Computed values

Within PBEsol+SOC, CoBa2I6 in C2/m is found to have a highest spin moment of any atom of 2.316 μB and a largest absolute orbital contribution to an atom's magnetic moment of 0.232 μB.
Li2BaCaAs2 in P-3m1 was studied in HSE, where its softest optical mode frequency at q = 0 (negative if unstable) equals 74.57 1/cm.
Within LAK, rock-salt TaC in Fm-3m (+3% uniaxial strain along [111]) is found to have a V/N of 11.5 Å3/atom. In experiments on unstrained TaC (Fm-3m), the volume is 11.04 Å³/atom (diffraction).
Ga2Al2TeS3Se2 in P1 was studied in r²SCAN, where its formation enthalpy equals -0.86 eV/atom.
Within HSE, Ti4V in I4/m is found to have a D(E) averaged from about 0.2 eV below to about 0.2 eV above EF of 1.013 states/eV per atom.
NaBC in P-6m2 was studied in PET-OMAD-S (machine-learned potential), where its G_Hill equals 90.51 GPa, its polycrystalline Young's modulus (Hill) equals 234.9 GPa, its C11 equals 497.5 GPa, its C12 equals 182.4 GPa, its C13 equals 51.35 GPa and its C33 equals 286.1 GPa.
Within GGA-PBEsol, RuRh2Pt in I4/mmm is found to have a Debye characteristic temperature from elastic data of 478.8 K.
Within optB88-vdW, Sr2TiGaN in P4/mmm is found to have a calculated energy gap of 0.00 eV.